beta-TeO3, under +1.12% shear between [0001] and [11-20] / PBEsol / frequency of the lowest Γ-point optical mode (negative values denote imaginary frequencies): 198.4 cm-1
monoclinic Ni2Pd2GeSi3 (space group Pm, no. 6), -1.5% [001] uniaxial strain / MACE-MPA-0 (machine-learned potential) / strain energy per atom: 1.204 meV atom⁻¹ / σ (uniaxial, tension positive): -1.842 GPa
rhombohedral ScKO2 (space group R-3m, no. 166), -1.5% [1-100] uniaxial strain / LDA / frequency of the lowest Γ-point optical mode (negative values denote imaginary frequencies): 139.3 cm-1
hexagonal ordered GaTe0.5Se0.5 (space group P-6m2, no. 187), under 1 GPa / PBEsol+D3 / cell volume per atom: 26.3 Å³/atom
Cd2BiCl (space group R-3m) / r2SCAN / cell volume per atom: 28.1 Å³/atom
rhombohedral Pt3CaSrO8 (space group R3m, no. 160) / LDA / electron effective mass m*: 1.38 m_0
α-Ta5Si3, ε_biax = +2.4% in the (001) plane, all other strains zero / PBEsol / avg. NN distance r_NN: 2.595 Å / shortest Si–X distance (X in the first shell): 2.456 Å / longest Si–neighbour distance in the first coordination sphere: 2.956 Å
SnSi2 (space group I-4m2), +1.6% biaxial strain in the (110) plane, other dimensions held / r2SCAN / avg. NN distance r_NN: 2.520 Å / shortest Sn–X distance (X in the first shell): 2.595 Å / longest Sn–neighbour distance in the first coordination sphere: 2.604 Å
orthorhombic Fe3Li2B2 (space group Pbam, no. 55) / PBE / highest spin moment of any atom: 1.310 Bohr magnetons
MgAuP (space group Pnma) / r2SCAN / density of states within about 0.4 eV of the Fermi energy: 0.133 states/eV per atom
tetragonal ordered Mg0.5Cd0.5Te (space group P-4m2, no. 115) / PET-MAD-S 1.6 (machine-learned potential) (remark: without LO-TO splitting) / top zone-centre optical mode: 255 cm-1
tetragonal Ni2Pd (space group I4/mmm, no. 139), magnetic ordering: ferromagnetic / PBE / length of lattice vector a: 2.656 Å / c lattice constant: 10.62 Å / density: 9.927 g/cm^3 / avg. NN distance r_NN: 2.516 Å
NbWCrN3 (space group P3m1) / MACE-MPA-0 (machine-learned potential) (remark: not the ground state) / c44: 98.87 GPa / isotropic Poisson ratio (VRH): 0.316 / polycrystalline longitudinal sound velocity: 7.148 km/s / polycrystalline transverse sound velocity: 3.711 km/s / Θ_D (elastic): 576.2 K
orthorhombic Ga4Ni3Pt (space group Cmmm, no. 65) / LAK (remark: doubtful: it includes the strain energy of another functional's geometry) / enthalpy of formation: -0.32 eV/atom
NbTiCN (space group P3m1) / PBEsol / density of states within about 0.2 eV of the Fermi energy: 0.449 states/eV per atom / average electron speed at the Fermi level: 3.282 10⁵ m/s
cubic NiSi2 (space group Fm-3m, no. 225) / rVV10 / density of states within about 0.2 eV of the Fermi energy: 0.308 states/eV per atom / average electron speed at the Fermi level: 7.097 10⁵ m/s / shear modulus (VRH average): 42.99 GPa / E_VRH: 116.6 GPa / c11: 166.2 GPa / c12: 118.7 GPa
monoclinic PtCrS4 (space group P2/m, no. 10) / rev-vdW-DF2 / length of lattice vector a: 5.005 Å / lattice constant b: 3.497 Å / c lattice constant: 5.993 Å / density: 5.943 g/cm^3 / avg. NN distance r_NN: 2.369 Å / conventional-cell β: 90.42 degrees
orthorhombic ordered Hf0.5Ti0.5Si2 (space group F222, no. 22) / PBE / enthalpy of formation: -0.51 eV/atom
tetragonal CdAg2 (space group I4/mmm, no. 139), under biaxial strain of -0.75% in the (001) plane / vdW-DF-cx / density of states within about 0.2 eV of the Fermi energy: 0.286 states/eV per atom / strain energy per atom: 0.835 meV atom⁻¹ / ⟨σ_∥⟩ (tension positive): -0.748 GPa
γ-InSe (space group R3m), at 1.5 GPa / HSE06@PBE / computed VBM–CBM gap: 0.93 eV [measured: InSe (R3m) at ambient pressure: band gap 1.26 eV (300 K, Photoluminescence)]
monoclinic ordered Mg0.5Zn0.5Se (space group Cm, no. 8) / PBEsol / m_h* (harmonic average over directions): 0.365 m_0
monoclinic ordered W0.5Mo0.5Te2 (space group Pm, no. 6) / LDA / density of states within about 0.4 eV of the Fermi energy: 0.341 states/eV per atom
hexagonal Bi2Ag3Rb3 (space group P-6m2, no. 187) / PBE / cell volume per atom: 37.8 Å³/atom
orthorhombic Fe2SiP (space group Pmc2_1, no. 26), magnetic ordering: ferromagnetic / PBE / total magnetic moment per atom: 0.25 Bohr magnetons per atom